First-principles data

BaMgO2 in Pnma, No. 62 / DFT (LDA) / harmonic mean of the directional hole effective masses: 1.351 m_e
LaAlGe in P-6m2 / DFT-PBEsol (remark: doubtful) / mean Fermi speed: 3.452 10⁵ m/s
ZnY4Se7 in Cm / DFT-PBEsol / harmonic mean of the directional hole effective masses: 0.504 m_e / polycrystalline shear modulus in the Voigt-Reuss-Hill approximation: 29.92 GPa / Hill-averaged Young's modulus: 78.34 GPa / Voigt-Reuss-Hill Poisson ratio ν_VRH: 0.309 / v_L (polycrystal): 4.383 km/s
GeP in R3m, No. 160 / rVV10 / lowest optical-branch frequency at the BZ center (negative for an imaginary mode): 67.71 1/cm
SnPbGe3Si3 in Pm, No. 6, (001) plane strained biaxially by -0.8% / DFT-r2SCAN (remark: without LO-TO splitting) / ω_max(Γ): 370 1/cm
Pb4GeSe2Te3 in R3m, No. 160 / r2SCAN0 / calculated band gap: 1.53 eV
Ca2CuAuO4 in P4/mmm, No. 123 / DFT-HSE06 / calculated band gap: 0.00 eV
TlGaAl3As5 in Imm2, No. 44 / DFT-PBEsol / electron effective mass: 0.05 m_e
ZrRhPdPt in Pmmm, No. 47 / DFT-r2SCAN / enthalpy of formation: -0.92 eV/atom
BaCaZnS3 in Cmcm, No. 63 / DFT-HSE06 / calculated band gap: 3.16 eV
Heusler MnFe2Si, (110) plane strained biaxially by +1.6% / PBEsol+SOC / mean density of states in a window of roughly ±0.2 eV centred on E_F: 0.997 states/eV per atom / maximum spin magnetic moment on a single atom: 2.456 μ_B / maximum absolute m_orb over all atomic sites: 0.013 μ_B
Al3GaO4 in P1, No. 1, uniaxially strained by -2.4% along [001] / GW (G0W0 from HSE06) / calculated minimum direct band gap: 4.897 eV
Ba2Sr2Ag4SbAs3 in Cm, No. 8 / AM05 / calculated band gap: 0.00 eV
LiYCl4 in C2/m, No. 12, uniaxially strained by -1% along [010] / HSE06+D3 (remark: without LO-TO splitting) / ω_max(Γ): 312 1/cm
ZnCd2C3N6 in C2/m, -1% biaxial strain in the (010) plane / PET-MAD-S 1.6 (machine-learned potential) / volume per atom: 12.1 Å³ per atom
Cs2KRbAu2P2 in Pm, No. 6, 8 GPa / DFT-HSE06 / calculated minimum direct band gap: 1.217 eV
TaW2Mo5 in I4/mmm, No. 139 / LDA+SOC / mean density of states in a window of roughly ±0.2 eV centred on E_F: 0.508 states/eV per atom
Be4CdS5 in I-4m2 / PBEsol0 / calculated minimum direct band gap: 4.433 eV
cristobalite-type PNO in I2_12_12_1, No. 24, +1.6% strain along the [100] axis, no transverse cell relaxation / DFT-HSE06 / calculated band gap: 6.76 eV
Li2CdGeSe2Te2 in C2, No. 5 / DFT (LDA) / calculated minimum direct band gap: 0.976 eV
BaMg3Te4 in Pm-3m, No. 221 / WC (remark: doubtful: it includes the strain energy of another functional's geometry) / formation energy referenced to the Fm-3m phases of BaTe and MgTe: 216.7 meV per atom
Cd2Al2O5 in R3m, No. 160 / DFT (LDA) (remark: doubtful: it includes the strain energy of another functional's geometry) / enthalpy of formation: -2.28 eV/atom
MnFe3 in P6_3/mmc, No. 194 / PBEsol+SOC / magnetic moment: 2.85 μB per atom
BaCdB2O5 in C2, No. 5, constrained to the BaMgB2O5 lattice / DFT-r2SCAN / ε(0): 9.5
Si5C3 in R3m, No. 160, uniaxially strained by +2% along [0001] / DFT-HSE06 (remark: doubtful: the cell isn't fully relaxed) / mean density of states in a window of roughly ±0.2 eV centred on E_F: 0.171 states/eV per atom / E(ε) − E(0): 5.718 meV per atom / uniaxial stress σ (positive in tension): 6.531 GPa
L12 Fe3Ge, (001) plane strained biaxially by -0.8% / LAK / mean density of states in a window of roughly ±0.2 eV centred on E_F: 0.337 states/eV per atom / mean Fermi speed: 6.185 10⁵ m/s / spin polarization near the Fermi level: 0.00 % / maximum spin magnetic moment on a single atom: 2.799 μ_B [experiment: unstrained Fe3Ge (Pm-3m): ordered moment 2.2 μB (for Fe, by magnetisation measurements)]
InTiGa2 in P4/mmm, No. 123 / AM05 (remark: without LO-TO splitting) / ω_max(Γ): 226 1/cm
PbSnS2 in R-3m, No. 166 / DFT-PBEsol / lowest optical-branch frequency at the BZ center (negative for an imaginary mode): 34.68 1/cm
PtSeSO8 in Cm, No. 8, (010) plane strained biaxially by +1.6% / rev-vdW-DF2 / E(ε) − E(0): 1.190 meV per atom / average in-plane normal stress (+ tensile, − compressive): 0.725 GPa
Sc2ZrN3 in Immm, No. 71 / HSE12s / B_0: 244 GPa
CdS in R3m, +0.75% biaxial strain in the (0001) plane / DFT-r2SCAN / calculated minimum direct band gap: 1.600 eV [experiment: unstrained CdS (hexagonal (wurtzite), P63mc): band gap 2.44 eV (powder, UV-Vis diffuse reflectance)]
Ag2In5Al in I4/mmm, No. 139 / MACE-MPA-0 (machine-learned potential) / enthalpy of formation: 0.09 eV/atom